Computed values

Q: What does AM05 give for trigonal Ca2SF2 (P-3m1, no. 164) (+1.5% shear strain between [0001] and [1-100])?
A: The softest optical mode frequency at q = 0 (negative if unstable) is 154.3 1/cm.

Q: What does HSE give for orthorhombic ScAgGaSn (Pmmm, no. 47)?
A: The polycrystalline shear wave velocity is 2.302 km/s and the elastic Debye temperature θD is 283.6 K.

As measured, SrIn2O4 (Pnma) has a volume of 13.10 Å³/atom (diffraction).
Q: What does HSE give for monoclinic SrIn2O4 (P21/m, no. 11)?
A: The average volume per atom is 14.7 Å^3/atom.

Task: estimate the SevenNet-0 (machine-learned potential) result for tetragonal Fe4Ir (I4/m, no. 87) (+3% uniaxial strain along [110]).
Answer: softest optical mode frequency at q = 0 (negative if unstable) 112.7 1/cm